DFT results

| Crystal | Space group | Case | experiment | Method | Remark | Highest zone-center phonon frequency [cm-1] |
|---|---|---|---|---|---|---|
| Cs₂ZrBr₃I₃ | R3m | - | - | MACE-MPA-0 (machine-learned potential) | without LO-TO splitting | 207 |
| ordered ZnS₀.₅Se₀.₅ | P4̄m2 | ε_biax = -0.75% in the (110) plane | - | DFT (PBE) | without LO-TO splitting | 273 |
| Cu2FeH6 | Fm-3m | - | - | MACE-MPA-0 (machine-learned potential) | without LO-TO splitting | 1797 |
| BaO (baria) | P4/nmm | - | BaO (Fm-3m): highest zone-centre phonon = 146 cm⁻¹ (infrared TO mode) | PBE+D3(BJ) | without LO-TO splitting | 298 |
| MnCoPtNi | Pmmm | - | - | MACE-MPA-0 (machine-learned potential) | without LO-TO splitting | 245 |
| Pb2SnTiO6 | Amm2 | - | - | DFT (PBEsol) | without LO-TO splitting | 770 |
| Bi₂S₃ (bismuth sulphide) | R3̄m | ε_biax = -1.5% in the (0001) plane | - | rev-vdW-DF2 | without LO-TO splitting | 267 |
| ordered Al₀.₇₅In₀.₂₅As | P4̄3m | - | - | GFN1-xTB (tight binding) | without LO-TO splitting | 355 |
| anatase (titanium(IV) oxide) | - | -3% (110) biaxial strain, out-of-plane dimension fixed | unstrained TiO2 (anatase, I41/amd): highest zone-centre phonon = 639 cm⁻¹ (powder, Raman) | PET-OMat-S (machine-learned potential) | without LO-TO splitting | 672 |
| ordered Ca₀.₅Sr₀.₅SnO₃ | Amm2 | - | - | rigid-ion Morse (force field) | without LO-TO splitting | 781 |
| SnGeO2 | P4/nmm | +3% uniaxial strain along [110] | - | rev-vdW-DF2 | without LO-TO splitting | 508 |
| arsenolite (arsenious oxide) | Fd3̄m | - | As2O3 (P21/c): highest zone-centre phonon = 814 cm⁻¹ (Raman) | r2SCAN+D3(BJ) | without LO-TO splitting | 796 |
| Ga3AlAs4 | P3m1 | +1.2% uniaxial strain along [0001] | - | SevenNet-0+D3(BJ) (machine-learned potential) | without LO-TO splitting | 308 |
| Li₂NaAs | Fm3̄m | - | - | DFT-LDA | without LO-TO splitting | 342 |
| ordered Mg₀.₅Zn₀.₅O | Pmn2₁ | under uniaxial strain of -2.4% in the [001] direction | - | PET-MAD-S 1.6 (machine-learned potential) | without LO-TO splitting | 633 |
| TiSe (titanium(II) selenide) | P6₃/mmc | ε_biax = +1.2% in the (0001) plane | - | DFT (PBEsol) | without LO-TO splitting | 265 |
| Au₃Cd | Pm3̄m | pressurized to 12 GPa | - | DFT (PBE) | without LO-TO splitting | 165 |
| FeSe (iron monoselenide) | - | 2D sheet, -2% uniaxial strain along the shortest lattice vector | - | DFT-LDA | doubtful; without LO-TO splitting | 362 |
| fct CoPt | - | - | - | r2SCAN meta-GGA | without LO-TO splitting | 207 |
| TiSiTe | - | 2D sheet, at the lattice parameters of ZrSiTe | - | PET-MAD-S 1.6 (machine-learned potential) | without LO-TO splitting | 341 |
| marcasite-type ruthenium diphosphide | - | - | - | PET-MAD-S 1.6+D3(BJ) (machine-learned potential) | without LO-TO splitting | 473 |
| ordered MoSe₀.₅S₁.₅ | - | 2D sheet, under an in-plane biaxial strain of +0.8% | - | DFT-LDA | without LO-TO splitting | 458 |
| ordered Zn₂Sn₀.₅Si₀.₅O₄ | I4̄ | - | - | rigid-ion Morse (force field) | without LO-TO splitting | 846 |
| Co5Ag6Au | P3m1 | - | - | EAM (force field) | without LO-TO splitting | 276 |